Formula, Symmetry, Theory, Result, measured
EuKO₂, R3̄m, the free ion's multiplets, effective magnetic moment of the free f ion at 300 K 3.1 μ_B, -
MgBiCs₄Cl₃, P4/nmm, r2SCAN+rVV10, cell volume per atom 40.9 Å3/atom, -
Pb2SnIF5, P4mm, optB86b-vdW, calculated minimum vertical gap of the isolated monolayer minus its band gap 0.38 eV; monolayer ionization potential 6.09 eV; ΔE_vac across an isolated layer 1.29 eV; calculated E_g(monolayer) − E_g(bulk) 0.16 eV; isolated-layer net areal moment density m/A 0 μB per nm², -
SnO (tin monoxide), P2₁3, HSE06, calculated minimum direct energy gap 2.81 eV, SnO (P4/nmm): smallest direct gap = 2.5 eV
Na₃BO₃ (sodium orthoborate), P1̄, PBEsol, cell volume per atom 11.9 Å3/atom, Na3BO3 (P21/c): volume = 12.18 Å³/atom (diffraction)
Pd₃S₄Br₂, C2/m, optB86b-vdW, calculated band gap 0.41 eV, -
CoNiKS₂, I4̄m2, r²SCAN, ρ 3.98 g/cc; energy relative to competing phases 20 meV/atom; E_coh 3.98 eV/atom; density of states at the Fermi level 0.37 per eV per atom, -
Mo₂BaRb₂O₈, R3̄m, r2SCAN+rVV10, calculated minimum direct energy gap 5.03 eV, -
Ir₃Th₂Si₅, Ibam, PBE, enthalpy of formation -1.00 eV/atom, -
HfVF6, Fm-3m, r2SCAN+rVV10, bipolar splitting 0.00 eV, -
FeBaSiO₄, Pm, r2SCAN+U, enthalpy of formation -2.74 eV/atom, -
CrVAsO6, P42nm, r²SCAN, cell volume per atom 9.5 Å3/atom, -
GaAlTe3, Cc, r2SCAN+rVV10, enthalpy of formation -0.45 eV/atom, -
MnCa₂SbO₆, P2₁/m, PBEsol+DMFT at 600 K, relative DMFT spectral weight of the magnetic ions at the poorer gap edge (taken as 0 for no gap or a gap set by a wide band) 62 %; DMFT lasting moment m averaged over the Mn sites 3.9 μ_B, -
CuCl2, Pbca, r²SCAN, cell volume per atom 22.3 Å3/atom, CuCl2 (C2/m): volume = 21.92 Å³/atom (diffraction)
K2NiCl6, Fm-3m, r2SCAN+rVV10, enthalpy of formation -1.29 eV/atom, -